Calculated properties

tetragonal Ag1 Cu1 Ge1 Hg1 Se4 (#82)
functional: GW (G₀W₀@HSE06)
theoretical direct gap E_g^dir: 0.58 eV

spinel zinc cobaltite, on the r2SCAN+U structure
functional: G₀W₀@r2SCAN, plus r2SCAN's shift by spin-orbit coupling
theoretical direct gap E_g^dir: 2.60 eV
experiment: ZnCo2O4 (Fd-3m): optical gap 2.26 eV (film, optical transmission)

tetragonal Cu1 F1 S1 Sr1 (#129)
functional: GW (G₀W₀@r2SCAN)
theoretical direct gap E_g^dir: 3.16 eV
theoretical E_gap with SO coupling: 3.14 eV
theoretical direct band gap with SOC: 3.14 eV
experiment: band gap 3.1 eV

trigonal Ge1 Ir1 Mg1 O6 (#163)
functional: r2SCAN meta-GGA
theoretical direct gap E_g^dir: 0.55 eV
theoretical E_gap with SO coupling: 0.43 eV

rhombohedral barium hexafluoroiridate(IV) (#148)
functional: GW (G₀W₀@r2SCAN)
theoretical direct gap E_g^dir: 3.18 eV
Z_VBM: 0.70
Z(CBM): 0.68

tetragonal Bi1 Cu2 La1 O2 S2 (#99)
functional: GW (G₀W₀@r2SCAN)
theoretical direct gap E_g^dir: 1.43 eV
theoretical E_gap with SO coupling: 1.19 eV
theoretical direct band gap with SOC: 1.21 eV

orthorhombic Ag2SO4 (Fddd)
functional: GW (G₀W₀@r2SCAN)
theoretical direct gap E_g^dir: 4.31 eV
theoretical E_gap with SO coupling: 4.04 eV
theoretical direct band gap with SOC: 4.28 eV
experiment: band gap 3.86 eV (orthorhombic, powder, 300 K, UV-vis-NIR diffuse reflectance)

chalcopyrite copper thiogallate, on the r2SCAN structure
functional: G₀W₀@r2SCAN
theoretical direct gap E_g^dir: 2.16 eV
experiment: band gap 2.43 eV

orthorhombic Ag1 Cu1 F3 (#74)
functional: HSE06 hybrid DFT
theoretical direct gap E_g^dir: 2.99 eV

orthorhombic Ba1 Cu1 Er1 S3 (#63)
functional: GW (G₀W₀@r2SCAN)
remark: 4f levels left out
theoretical direct gap E_g^dir: 2.64 eV

Ba3YRh2O9 (P-3m1)
functional: HSE06 hybrid DFT
theoretical direct gap E_g^dir: 0.60 eV

delafossite copper tantalum nitride (#166)
functional: GW (G₀W₀@r2SCAN)
theoretical direct gap E_g^dir: 1.49 eV
theoretical E_gap with SO coupling: 1.15 eV
theoretical direct band gap with SOC: 1.47 eV
experiment: optical gap 1.5 eV (powder, diffuse reflectance)